First-principles data

Calculations on In7Pb5 [Pmm2] (+2.25% isotropic strain within the (001) plane) with PBEsol yield a density of states within about 0.4 eV of the Fermi level of 0.487 states/eV per atom and a mean in-plane stress, positive in tension of 0.590 GPa.
With TM, we obtain for Mn5Au7 [C2/m] a density of states within about 0.4 eV of the Fermi level of 0.528 states/eV per atom, a spin polarisation near the Fermi level of -42.29 % and a largest spin moment on one atom of 3.999 μB.
Calculations on Au6Pd2Sn3Sb [Pmm2] with r2SCAN yield a density of states within about 0.4 eV of the Fermi level of 0.434 states/eV per atom.
With r2SCAN, we obtain for Sr2HfSbO6 [P21/c] a density of states within about 0.4 eV of the Fermi level of 0.196 states/eV per atom.
In experiments on Ba3CoNb2O9 (P-3m1), the ordered moment is 0.97 μB (for Co, 0.24 K, neutron powder diffraction). With v2-sregTM, we obtain for 1:2 ordered perovskite Ba3CoNb2O9 a density of states within about 0.4 eV of the Fermi level of 0.236 states/eV per atom, a spin polarisation near the Fermi level of -99.26 % and a largest spin moment on one atom of 2.643 μB.
Calculations on HfZn3AlGa2 [C2/c] with vdW-DF yield a density of states within about 0.4 eV of the Fermi level of 0.271 states/eV per atom.
With PBEsol, we obtain for CuIn4MnSe8 [R3m] a density of states within about 0.4 eV of the Fermi level of 0.220 states/eV per atom, a spin polarisation near the Fermi level of 36.68 % and a largest spin moment on one atom of 3.725 μB.
With PBEsol, we obtain for Ba2RuFeO6 [P4/mmm] (ordering with P4/mmm symmetry, 67% of pairs unlike) a density of states within about 0.4 eV of the Fermi level of 0.549 states/eV per atom, a spin polarisation near the Fermi level of 13.75 % and a largest spin moment on one atom of 3.293 μB.